Crystal; Space group; Case; Method; Remark; Result; expt.
BiInS2(0001) surface; R-3m, No. 166; -; r2SCAN+rVV10; -; surface energy σ 0.28 J m⁻²; -
HgIn2S4; R-3m, No. 166; -; HSE06+D3; -; magnetic moment 0.00 μ_B/atom; -
Tb2PS; R-3m, No. 166; -; r²SCAN; -; ΔR between polarizations at 555 nm 2 points; -
Cu3Nb2O8; P-1, No. 2; -; HSE06; without scattering by spins; "lattice thermal conductivity κ_a at 300 K (Boltzmann transport, HSE06 hybrid functional) 7.92 W m⁻¹ K⁻¹; lattice thermal conductivity κ_b at 300 K from HSE06 BTE calculations 7.59 W m⁻¹ K⁻¹; HSE06 lattice thermal conductivity κ_lat in the c direction at 300 K from the phonon Boltzmann equation 4.79 W m⁻¹ K⁻¹; isotropic average of κ_l at 300 K in the absence of isotopic disorder (HSE06 Boltzmann transport calculation) 6.57 W m⁻¹ K⁻¹; largest eigenvalue of the κ_l tensor at 300 K (HSE06 + BTE) 8.89 W m⁻¹ K⁻¹"; thermal conductivity 6.1 W/(m K) (polycrystal, 95% dense, 295 K, xenon flash)
HgGaAlGeAs4; I-4, No. 82; -; HSE06; -; theoretical minimum direct band gap 0.89 eV; -
B4O3N2; Cm, No. 8; -; r2SCAN+rVV10; -; "G-modulus 61 GPa; Young modulus 150 GPa"; -
RbTlIn2Se4; P4/nbm, No. 125; temperature: 600, bands: hse06, carriers: electrons, doping: 19; r2SCAN's bands fitted to HSE06's (with spin-orbit coupling); -; E_g of the adopted band structure in HSE06 with spin-orbit interaction 2.07 eV; -
TiGeWO6; P1, No. 1; -; r2SCANh; -; static dielectric constant 46.7; -
ScTiB4(011) surface; Pmmm, No. 47; -; r²SCAN; -; surface energy σ 3.33 J m⁻²; -
Co3TiO8(010) surface; Immm, No. 71; -; r²SCAN; -; workfunction 7.14 eV; -
Ti4NbTe4; I4/m, No. 87; spin-orbit: if heavy; Eliashberg theory (on r2SCAN's linear response, with PBEsol's spin-orbit correction); -; "ξ_0 (clean limit, r2SCAN + any SOC correction) 515 nm; λ⟨ω²⟩ (r2SCAN, with any SOC correction) 162 meV²"; -
WMo7O24; P1, No. 1; -; r2SCAN+U; -; magnetic moment 0.00 μ_B/atom; -
Ti2VSn; P4_2/mmc, No. 131; -; LDA; -; atomic volume 15.9 Å3/atom; -
ilmenite TiSnO3; -; -; r2SCAN+rVV10; -; enthalpy of formation -2.59 eV per atom; -
Cs2Cl; I4/mmm; -; vdW-DF3-opt2; -; magnetic moment 0.00 μ_B/atom; -
LiAlP2S6; R3, No. 146; -; HSE06+D3; -; atomic volume 18.5 Å3/atom; -